Simulation summary

tetragonal Ta10Mo7S2 (I4/mmm) was studied in r2SCAN+rVV10, where its V/N equals 16.6 Å³/atom.
Within r2SCAN, Mn3Fe2Ge2Si (Cmcm) is found to have a V/N of 13.1 Å³/atom.
cubic Au2GaAl3 (Pn-3m) was studied in r2SCAN, where its V/N equals 18.2 Å³/atom.
Within r2SCAN+rVV10, Ca4Ga2As2Te3 (R-3m) is found to have a V/N of 27.4 Å³/atom.
Within r2SCAN, tetragonal Re3OsAl4Si4 (P4mm) is found to have a V/N of 13.5 Å³/atom.
monoclinic RhBiSb (P21/c) was studied in r2SCAN, where its V/N equals 23.5 Å³/atom.
sphene (calcium titanosilicate) (C2/c) was studied in r2SCAN, where its V/N equals 11.5 Å³/atom. In the lab, it shows a volume of 11.49 Å³/atom (diffraction).
Within r2SCAN+U+rVV10, trigonal Tl2Cu3SnO6 (P-3m1) is found to have a V/N of 14.8 Å³/atom.
trigonal Zr5Sn4N3 (P-3m1) was studied in r2SCAN, where its V/N equals 17.6 Å³/atom.
rosiaite-type nickel(II) antimonate was studied in r2SCAN+U, where its V/N equals 11.4 Å³/atom.
Within r2SCAN, orthorhombic MoPt2 (Immm) is found to have a V/N of 15.1 Å³/atom. As measured, MoPt2 (Immm) has a volume of 14.77 Å³/atom (diffraction).
rhombohedral MgNiInRhO6 (R3) was studied in r2SCAN, where its V/N equals 10.4 Å³/atom.